Calculated properties

w-BN, (10-10) in-plane biaxial strain of +1.6%, no out-of-plane cell relaxation
functional: non-SCC DFTB (tight binding)
energy relative to the unstrained cell: 7.008 meV/atom
mean in-plane stress, positive in tension: 10.54 GPa

Au2Na in Fd-3m, -1.5% uniaxial strain along [110]
functional: PET-OMAD-S (machine-learned potential)
energy relative to the unstrained cell: 1.229 meV/atom
uniaxial stress, positive in tension: -1.415 GPa

monoclinic Cd2MnTe3 in Cm, no. 8, uniaxially strained by +3% along [010], zero transverse strain
functional: PBEsol
computed band gap: 0.99 eV

orthorhombic IS in Aea2, no. 41
functional: r²SCAN+D3(BJ)
lattice constant a: 14.77 Å
lattice constant b: 6.851 Å
lattice constant c: 5.229 Å
density: 3.992 g/cm³
mean distance to the nearest neighbour: 2.220 Å

hexagonal NW in P6_3/mmc, no. 194
functional: PBE
remark: doubtful: it includes the strain energy of another functional's geometry
energy relative to the P63mc structure: -1.66 meV/atom

cubic Au2Pb in Fd-3m, no. 227
functional: PBE
density: 14.93 g/cm³
mean distance to the nearest neighbour: 3.035 Å
lattice constant a: 8.117 Å
mean distance from the Pb site to its 16 nearest neighbours: 3.402 Å
experiment: a = 7.93 Å (cF24)

SnS2 in Ibam
functional: GW (G0W0 from PBE)
computed smallest direct gap: 3.297 eV
experiment: SnS2 (CdI2 type, P-3m1): smallest direct gap = 2.88 eV (single crystal, forbidden direct transitions, optical absorption)

tetragonal H4Li2Pt in I4/mmm, no. 139
functional: PBEsol
computed band gap: 1.71 eV

trigonal BiGe2S5V in P3m1, no. 156, at 3 gigapascals
functional: LDA
largest spin moment on one atom: 2.351 μB

trigonal BiCl12Cs4Ta in P-3m1, no. 164
functional: PW91
energy of formation: -1.85 eV/atom

LaSi2TaO8 in I-4m2, at 7.5 GPa
functional: PBE
computed smallest direct gap: 3.248 eV

orthorhombic O4SiSn in Cmmm, no. 65, (001) in-plane biaxial strain of +2%, no out-of-plane cell relaxation
functional: GW (G0W0 from PBEsol)
computed band gap: 3.58 eV

Pt3Zn3Ga2 in Pmm2
functional: PBEsol
energy of formation: -0.38 eV/atom

monoclinic As2Fe2H2O10Pb in C2/m, no. 12
functional: PBE
shortest distance from As to its first shell of neighbours: 1.690 Å
longest distance from As to its first shell of neighbours: 1.773 Å

orthorhombic Ag2CoF7Sc in Imma, no. 74
functional: PBE+U
volume: 14.7 Å³/atom

tetragonal O6PbSrTi2 in P4/mmm, no. 123, (001) in-plane biaxial strain of +2%, no out-of-plane cell relaxation
functional: LDA
remark: doubtful
hole mass (harmonic mean over directions): 1.621 m_e

cubic AgLi2Sn in Fm-3m, no. 225
functional: PBE
density of states within about 0.2 eV of the Fermi level: 0.301 states/eV per atom
mean Fermi velocity: 10.41 10⁵ m/s
Drude plasma energy (mean over directions): 7.019 eV
resistivity times mean free path, ρλ (mean over directions): 10.44 10⁻¹⁶ Ω m²

BiGeScTe4, isolated sheet
functional: r2SCAN
remark: doubtful
ionization energy: 6.02 eV

rhombohedral CoFeSi4 in R-3m, no. 166, at 10 gigapascals
functional: PBEsol
computed band gap: 0.00 eV

SiSn in F-43m, +1% uniaxial strain along [111]
functional: PET-OMat-S (machine-learned potential)
remark: without LO-TO splitting
top optical phonon: 335 cm-1

cubic Sn in Pm-3m, no. 221, initial space group: Pm-3m
functional: r2SCAN
volume: 28.6 Å³/atom
experiment: Sn (I41/amd): volume = 27.06 Å³/atom (298 K, diffraction)

trigonal AlBN2 in P3m1, no. 156, (0001) in-plane biaxial strain of +4.5%, no out-of-plane cell relaxation
functional: PBEsol
lowest optical phonon at the zone centre (negative if imaginary): 290.5 cm⁻¹
mean electronic relative permittivity: 5.063

Ta2WMoS8 in Cm, +2.4% biaxial strain in the (001) plane
functional: rev-vdW-DF2
density of states within about 0.4 eV of the Fermi level: 0.393 states/eV per atom

monoclinic LaO8Ta2Y in P2, no. 3, uniaxially strained by -0.5% along [010]
functional: PBE
mean electron mass: 1.79 m_e

PbSb2O6-type CaO6Sb2 in P-31m, no. 162
functional: PBEsol
computed smallest direct gap: 3.106 eV

monoclinic HfN4Nb2Ta in C2/m, no. 12
functional: PET-OMat-S (machine-learned potential)
remark: without LO-TO splitting
top optical phonon: 594 cm-1

CsYCdSe3 in Cmcm
functional: LDA
remark: doubtful
mean electron mass: 0.53 m_e

LaLuF6 in P2/m, +2.4% uniaxial strain along [010], other dimensions held
functional: PBE
uniaxial stress, positive in tension: 2.813 GPa

trigonal AlGaInP3 in P3m1, no. 156, [1-100]–[0001] shear strain: +2.4%
functional: HSE06@PBE
computed smallest direct gap: 1.731 eV

monoclinic Ga2InN3 in Cm, no. 8, (100) in-plane biaxial strain of -2%
functional: GFN1-xTB (tight binding)
volume: 13.8 Å³/atom

hexagonal MgPbPt4 in P-6m2, no. 187, at 10 gigapascals
functional: PBEsol
computed band gap: 0.00 eV

anti-Ruddlesden–Popper Ca4As2O in I4/mmm
functional: HSE06
computed smallest direct gap: 2.222 eV